At the PBE level, the (0001) surface plane of β-Sn3N4 (8.6 Å thin film) (remark: doubtful: the gap is so narrow that the bands may be crossed or inverted) shows a calculated smallest direct gap of 0.043 eV. Measurements on bulk Sn3N4 (γ, spinel, Fd-3m) find a band gap of 1.6 eV (direct, approximate).

According to PBEsol, the (11-20) surface of Li2HCl (R-3m) (8.3 Å film) has a calculated smallest direct gap of 3.441 eV.

According to LDA, the (100) surface of Al3P2As (Imm2) (5.8 Å film) has a calculated smallest direct gap of 0.500 eV.

At the PBEsol level, the (100) surface plane of tetragonal Pb2SSe (P4/nmm) (6.4 Å thin film) shows a calculated smallest direct gap of 1.001 eV. Experiment gives bulk PbS0.5Se0.5 (alloy, Fm-3m) a band gap of 0.33 eV (300 K).

At the HSE06@PBE level, the (100) surface plane of t-ZrO2 (5.4 Å thin film) shows a calculated smallest direct gap of 4.414 eV. Experimentally, ZrO2 (tetragonal, P42/nmc) has a smallest direct gap of 5.87 eV (film, nanostructure, 5 nm layers in Al2O3 nanolaminate, Al2O3 absorption subtracted, optical transmission and reflection).

At the MS2 level, the (11-20) surface plane of rhombohedral GaAlNP (R3m) (7.1 Å thin film) shows a calculated smallest direct gap of 1.270 eV.

According to HSE06@PBE, the (010) surface of Al2B3P5 (Cm) (5.1 Å film) has a calculated smallest direct gap of 0.848 eV.

At the PBEsol+D3(BJ) level, the (110) surface of rock-salt CsCl (Fm-3m) (4.9 Å film) shows a calculated smallest direct gap of 4.396 eV. In experiments on bulk CsCl (Pm-3m), the band gap is 8.3 eV.

According to HSEsol, an atomically thin sheet of monoclinic Bi4S3Te3 (Cm) (1 layer thick) has a calculated smallest direct gap of 1.786 eV. When bulk Bi2Te1.5S1.5 (alloy, R-3m) is measured, the band gap is 0.2 eV (ARPES at 10-80 K).

According to HSE06@PBE, the (11-20) surface of MgZnO2 (R-3m) (9.0 Å film) has a calculated smallest direct gap of 2.871 eV. When MgZnO2 (alloy, P63mc) is measured, the band gap is 4.5 eV (film).

According to PBE+D3, an atomically thin sheet of tetradymite-type Sb2SeTe2 (2L) has a calculated smallest direct gap of 0.435 eV. When bulk Sb2SeTe2 (R-3m) is measured, the band gap is 0.34 eV (296 K, optical transmission).

At the PBEsol level, rhombohedral GaAlAsSb (R3m) shows a calculated smallest direct gap of 0.383 eV.